DFT (PBEsol) predicts that PtCo(001) surface (I4_1/amd, no. 141) (9.4 Å slab) has a net magnetic moment μ of 1.2 Bohr magnetons per atom.

HISS predicts that ReCs2FBr5(100) surface (I4mm, no. 107) (14.9 Å slab) (remark: not the ground state) has a net magnetic moment μ of 0.3 Bohr magnetons per atom.

DFT (PBEsol) predicts that Fe3Ge2(10-11) surface (R-3m, no. 166) (8.3 Å slab) has a net magnetic moment μ of 1.0 Bohr magnetons per atom.

DFT (PBEsol) gives AlCoRh2 (P3m1, no. 156) a net magnetic moment μ of 0.2 Bohr magnetons per atom.

vdW-DF2 predicts that MnK2Cl4Br2(101) surface (I4/mmm, no. 139) (22.6 Å slab) has a net magnetic moment μ of 0.3 Bohr magnetons per atom.

hybrid DFT (HSE06) predicts that the (001) surface of NiNbO4 (C2/m) (12.2 Å film) has a net magnetic moment μ of 0.2 Bohr magnetons per atom.

DFT (PBEsol) predicts that TlVF2(11-20) surface (R-3m, no. 166) (8.2 Å slab) has a net magnetic moment μ of 0.7 Bohr magnetons per atom.

HSE12s predicts that an isolated sheet of VSe5 (Cmcm, no. 63) (N = 2 layers) has a net magnetic moment μ of 0.2 Bohr magnetons per atom.

HSE12 predicts that Cu5Co (Pm, no. 6) has a net magnetic moment μ of 0.3 Bohr magnetons per atom.

DFT (PBEsol) gives IrFe5 (P4/mmm, no. 123) a net magnetic moment μ of 1.9 Bohr magnetons per atom.

r2SCAN+rVV10 gives Pt2CoZr(100) surface (I4/mmm, no. 139) (3.9 Å slab) a net magnetic moment μ of 0.4 Bohr magnetons per atom.

DFT (r2SCAN) predicts that Zn3Pt2Pd2Mn (Pmmm, no. 47) has a net magnetic moment μ of 0.6 Bohr magnetons per atom.

DFT (r2SCAN) gives Ta4Co3Ru5Al4 (P-43m) a net magnetic moment μ of 0.2 Bohr magnetons per atom.

DFT (PBEsol) gives Co5Fe(110) surface (P4/mmm, no. 123) (6.9 Å slab) a net magnetic moment μ of 1.9 Bohr magnetons per atom.

rMS-RPBEl gives TiGa3O6 (R3) a net magnetic moment μ of 0.1 Bohr magnetons per atom.

DFT (r2SCAN) predicts that the (100) surface of Pu2Pt2In (P4/mbm) (11.3 Å film) (remark: not the ground state) has a net magnetic moment μ of 2.1 Bohr magnetons per atom.

hybrid DFT (HSE06) gives the (11-20) surface of Ir2BiO6 (P-31m) (5.3 Å film) (remark: not the ground state) a net magnetic moment μ of 0.1 Bohr magnetons per atom.

DFT (r2SCAN) predicts that CrMnNi4 (Amm2) (remark: doubtful) has a net magnetic moment μ of 0.3 Bohr magnetons per atom.

hybrid DFT (HSE06) predicts that UPTe (I4/mmm, no. 139) has a net magnetic moment μ of 0.7 Bohr magnetons per atom. In experiments on it, the saturation moment per atom is 0.4567 μB (5 K, spontaneous moment from easy-axis magnetisation).

DFT (r2SCAN) gives the (100) surface of BaTiNiAs2 (I-4m2) (12.0 Å film) a net magnetic moment μ of 0.1 Bohr magnetons per atom.

r2SCAN-L gives KY2MnO5 (Immm) a net magnetic moment μ of 0.4 Bohr magnetons per atom.

HSE12s gives a (110)-oriented film of ZnCoMn2 (thickness: approx. 8 Å) a net magnetic moment μ of 2.5 Bohr magnetons per atom.

r2SCAN+rVV10 predicts that Pt3V2Se5Te5 (Cm, no. 8) has a net magnetic moment μ of 0.2 Bohr magnetons per atom.

DFT-LDA predicts that Mn2FePtNi4 (Cmmm) has a net magnetic moment μ of 1.5 Bohr magnetons per atom.

DFT (r2SCAN) gives the (11-20) surface of Mn4ZnGaC2 (P-6m2) (5.7 Å film) a net magnetic moment μ of 1.4 Bohr magnetons per atom.

DFT (r2SCAN) predicts that L12 Pt3Fe has a net magnetic moment μ of 1.2 Bohr magnetons per atom. Experiment gives Fe0.25Pt0.75 (alloy, Fm-3m) a saturation moment per atom of 0.94 μB (4.2 K, magnetization).

HSEsol gives Cu6Pt2Mn(100) surface (C2/m, no. 12) (10.5 Å slab) (remark: not the ground state) a net magnetic moment μ of 0.5 Bohr magnetons per atom.

optB88-vdW predicts that InRuO4 (P2/c, no. 13) (remark: not the ground state) has a net magnetic moment μ of 0.2 Bohr magnetons per atom.

HSEsol gives Cu2Rh5Mn (I4/mmm, no. 139) a net magnetic moment μ of 0.4 Bohr magnetons per atom.

BEEF-vdW predicts that Co3Fe4 (R-3m, no. 166) has a net magnetic moment μ of 2.3 Bohr magnetons per atom.

WC gives the (110) surface of RuFeRhGa (F-43m) (4.2 Å film) a net magnetic moment μ of 0.9 Bohr magnetons per atom.

rVV10 predicts that an isolated sheet of HMnCl3 (P-1, no. 2) (1 monolayer) (remark: not the ground state) has a net magnetic moment μ of 1.0 Bohr magnetons per atom.